{"formula": "Ca6SiGe5", "sg": "C2", "xc": "SevenNet-l3i5 (machine-learned potential)", "volume [Å³/atom]": 24.9}
{"formula": "C3H3BrO2", "sg": "Cmc21", "experiment": "volume = 12.01 Å³/atom (100 K, diffraction)", "xc": "r2SCAN+D3(BJ)", "volume [Å³/atom]": 11.6}
{"formula": "Hf3NbN (hafnium niobium nitride)", "sg": "Pm-3m", "xc": "TM", "volume [Å³/atom]": 17.3}
{"formula": "Sr4Hf4O11 (strontium hafnium oxide)", "sg": "Amm2", "xc": "GGA-PBEsol", "volume [Å³/atom]": 14.1}
{"formula": "Sr2FeCrSe6 (strontium iron chromium selenide)", "sg": "Fm-3m", "case": "at 8 GPa", "xc": "GGA-PBEsol", "volume [Å³/atom]": 20.6}
{"formula": "MgAl2HfO6 (magnesium aluminum hafnium oxide)", "sg": "P-3m1", "xc": "r2SCAN+D3(BJ)", "volume [Å³/atom]": 11.0}
{"formula": "intermetallic Ta3Sn", "sg": "Pm-3n", "case": "+2% isotropic strain within the (110) plane", "experiment": "unstrained Ta3Sn (Pm-3n): volume = 18.36 Å³/atom (diffraction)", "xc": "CHGNet 0.3.0 (machine-learned potential)", "volume [Å³/atom]": 19.1}
{"formula": "intermetallic Zr8Ni", "sg": "I4/mmm", "xc": "EAM (force field)", "remark": "doubtful: it relaxed to a cell whose proportions differ from the given one's by over 8%", "volume [Å³/atom]": 21.7}